Computed values

- AuCu in Pmmn: PET-OMAD-S (machine-learned potential) atomic volume 14.3 Å³/atom [experimental value: AuCu (P4/mmm): volume 14.39 Å³/atom (diffraction)]